{"formula": "ZnMgCdSSe2", "sg": "#9", "xc": "MACE-MPA-0 (machine-learned potential)", "V/N [A^3/atom]": 26}
{"formula": "La-Au-Zn compound LaAu2Zn3", "sg": "#191", "xc": "SevenNet-l3i5 (machine-learned potential)", "c44 [GPa]": 21.78, "Poisson's ratio (Voigt–Reuss–Hill average)": 0.385, "longitudinal acoustic velocity (polycrystalline average) [km s⁻¹]": 3.441, "v_t (polycrystal) [km s⁻¹]": 1.487, "Debye temperature from elastic constants [K]": 184.4}
{"formula": "cobalt lead fluoride (CoPbF6)", "sg": "#148", "xc": "PET-OMat-S (machine-learned potential)", "bulk modulus B_0 [GPa]": 18}
{"formula": "Ta-Pd compound TaPd3", "sg": "#59", "xc": "PBEsol+SOC", "electronic DOS in a window of about ±0.2 eV centered on the Fermi energy [states/eV per atom]": 0.536}
{"formula": "LuGeTe3", "sg": "#162", "xc": "rVV10", "ρ [g/cm³]": 6.262, "average nearest-neighbour interatomic distance [Å]": 2.696, "cell parameter a [Å]": 7.318, "length of lattice vector c [Å]": 7.209, "⟨d⟩ from the Lu site to its 6 NNs [Å]": 3.084}
{"formula": "zircon-type ScVO4", "sg": "I41/amd", "xc": "r2SCAN+D3(BJ)-ATM", "remark": "without LO-TO splitting", "top zone-centre optical mode [cm-1]": 944, "measured": "highest zone-centre phonon = 914.2 cm⁻¹ (powder, Raman)"}
{"formula": "Hf-W-Mn compound Hf2W3Mn", "sg": "#166", "xc": "GGA-PBEsol", "electronic DOS in a window of about ±0.2 eV centered on the Fermi energy [states/eV per atom]": 0.568, "shear modulus (VRH average) [GPa]": 90.64, "Young's modulus (Voigt–Reuss–Hill average) [GPa]": 240.5, "c11 [GPa]": 375.8, "c12 [GPa]": 172.7, "c13 [GPa]": 163.7}
{"formula": "stannite ZnAg2GeS4", "xc": "r²SCAN", "computed min. direct gap [eV]": 1.014, "measured": "band gap = 2.5 eV (tetragonal)"}